* trigonal TiAsCl in P3m1, +1% biaxial strain in the (0001) plane: PET-OMAD-S+D3(BJ) (machine-learned potential) frequency of the lowest Γ-point optical mode (negative values denote imaginary frequencies) 172.6 cm^-1
* In4TeSeS2, atomically thin sheet: r²SCAN computed bandgap energy 1.61 eV
* Mn3Cu3O8 in R-3m: PBE+U net spin moment 0.78 μB per atom
* BiSbSe3, atomically thin sheet, +2.25% biaxial strain in its plane: DFT-LDA ionisation energy 5.93 eV
* tetragonal SrPbSn2Se6 in P4/mmm: PET-OMat-S (machine-learned potential) (remark: without LO-TO splitting) highest-frequency Γ mode without LO–TO splitting 202 cm^-1
* rock salt SnS in Fm-3m: GGA-PBE density ρ 5.031 g/cc, mean nearest-neighbour (NN) spacing 2.919 Å, length of lattice vector a 5.839 Å, avg. NN distance at the Sn site (6 neighbors) 2.919 Å [lab value: a = 5.8 Å (NaCl type, 298 K); SnS (orthorhombic, Pnma): density 5.08 g/cm³]
* hexagonal AuZn in P6_3/mmc: GGA-PBEsol formation energy per atom -0.12 eV per atom [lab value: AuZn (Pm-3m): formation enthalpy -46.1 kJ/mol (298 K)]
* monoclinic Si6C5Ge in Cm, -0.5% biaxial strain in the (001) plane: GGA-PBE length of lattice vector a 16.95 Å, cell parameter along the b axis 3.149 Å, c lattice constant 5.317 Å, density ρ 3.525 g/cc, mean nearest-neighbour (NN) spacing 1.929 Å, minimum distance from C to its nearest neighbors 1.855 Å
* orthorhombic BeSnCTe in I2_12_12_1: GGA-PBEsol formation energy per atom 0.48 eV per atom
* rhombohedral Ga2AlP3 in R3: GGA-PBE computed smallest valence-to-conduction band gap at the same k-point 1.470 eV
* monoclinic SiSe2 in C2, +2% biaxial strain in the (001) plane: GGA-PBEsol volume 31.6 Å³/atom [lab value: unstrained SiSe2 (Ibam): volume 28.28 Å³/atom (diffraction)]
* Sn4Ge3Si5 in Cm, at 2 GPa: GGA-PBEsol length of lattice vector a 10.03 Å, cell parameter along the b axis 4.100 Å, c lattice constant 15.86 Å, density ρ 4.471 g/cc, mean nearest-neighbour (NN) spacing 2.445 Å, minimum distance from Si to its nearest neighbors 2.390 Å
* hexagonal La2O3, -4.5% biaxial strain in the (11-20) plane: GGA-PBE strain energy per atom 32.92 meV atom⁻¹, ⟨σ∥⟩ (tension positive) -7.192 GPa
* FeNi in R-3m: DFT-LDA net spin moment 1.46 μB per atom [lab value: Fe0.5Ni0.5 (alloy, Fm-3m): saturation moment per atom 1.69 μB (experimental value quoted from Swartzendruber et al.)]
* hexagonal SnTe in P6_3/mmc: GGA-PBEsol computed bandgap energy 0.27 eV [lab value: SnTe (phase not stated): band gap 0.3 eV (4.2 K, direct, band order inverted at L)]
* monoclinic Nb3VC2N2 in Cm, +2% uniaxial strain along [001], other dimensions held: GGA-PBEsol computed bandgap energy 0.00 eV
* InCr2FeO4I4, atomically thin sheet: HSE (remark: not the ground state) maximum site-projected spin moment 3.944 μB
* rock-salt LiCl in Fm-3m: PET-OMAD-S (machine-learned potential) longitudinal wave speed cL in a polycrystal 5.484 km s⁻¹, isotropic aggregate VS 3.283 km s⁻¹, θD^el 427.1 K [lab value: longitudinal speed of sound 5.26 km/s (NaCl structure, polycrystal, derived from elastic constants and density, VRH average), transverse speed of sound 3.108 km/s (rock salt, 300 K, Hill average of single-crystal constants, ultrasonic pulse), Debye temperature 422 K (calorimetric, low-temperature limit)]
* ThCr2Si2-type LaCo2P2 in I4/mmm, spins alternating (100) planes: r²SCAN (remark: doubtful: it includes the strain energy of another functional's geometry) ΔE vs. the FM-initialized calculation 50.59 meV per Co atom
* trigonal W2SeTe3 in P3m1: rVV10 computed bandgap energy 0.69 eV
* WTe2, atomically thin sheet, -3% uniaxial strain along a shortest lattice vector: GGA-PBE computed smallest valence-to-conduction band gap at the same k-point 1.217 eV
* wurtzite ZnO, -0.5% uniaxial strain along [0001]: GGA-PBE volume 12.4 Å³/atom [lab value: unstrained ZnO (P63mc): volume 11.80 Å³/atom (diffraction)]
* trigonal CuFeSe2 in P3m1, +1.5% biaxial strain in the (0001) plane: GGA-PBE DOS within ~0.2 eV of EF 1.070 states/eV per atom, avg. Fermi velocity vF 1.813 10⁵ m/s, spin polarization P close to the Fermi level -39.13 %, maximum site-projected spin moment 3.235 μB, strain energy per atom 2.347 meV atom⁻¹, ⟨σ∥⟩ (tension positive) 1.111 GPa
* CaZnO2 in C2/m: DFT-LDA formation energy per atom -2.37 eV per atom
* CdI2-type HfSe2, +1.5% shear strain between [11-20] and [0001]: PBE+D3(BJ) frequency of the lowest Γ-point optical mode (negative values denote imaginary frequencies) 96.35 cm^-1
* TaPtS4 in P2/m: r2SCAN+rVV10 (remark: doubtful: it includes the strain energy of another functional's geometry) formation energy per atom -0.75 eV per atom
* tetragonal In2AsSb in P-4m2: RPBE+D3 volume 32.6 Å³/atom
* orthorhombic TmNiGe2 in Immm: GGA-PBE formation energy per atom -0.68 eV per atom
* rhombohedral Sc5Ga2N7 in R-3m, +1% biaxial strain in the (0001) plane: GGA-PBE length of lattice vector a 3.198 Å, c lattice constant 53.12 Å, density ρ 4.896 g/cc, mean nearest-neighbour (NN) spacing 2.229 Å, minimum distance from N to its nearest neighbors 2.199 Å, largest N–ligand distance in the first coordination shell 2.263 Å
* wurtzite AlN in P6_3mc: SevenNet-0+D3(BJ) (machine-learned potential) isotropic shear modulus μ (Hill approximation) 101.4 GPa, Young's modulus E in the Hill approximation 260.1 GPa, elastic stiffness coefficient c11 349.7 GPa, elastic stiffness coefficient c12 155.6 GPa, elastic stiffness coefficient c13 115.6 GPa, elastic stiffness coefficient c33 326.7 GPa [lab value: shear modulus 131 GPa, Young's modulus 308 GPa (hexagonal, ceramic), C11 410.5 GPa (single crystal, ultrasonic pulse-echo), C12 149 GPa, C13 100 GPa, C33 395 GPa (hexagonal, single crystal, 298 K)]
* rhombohedral PbCdSeTe in R3m, at 4.5 GPa: r²SCAN length of lattice vector a 4.231 Å, c lattice constant 20.66 Å, density ρ 8.181 g/cc, mean nearest-neighbour (NN) spacing 2.916 Å, minimum distance from Se to its nearest neighbors 2.831 Å, largest Se–ligand distance in the first coordination shell 3.025 Å
* trigonal KTlCl2 in P-3m1: GGA-PBEsol conduction-band effective mass 0.43 m_e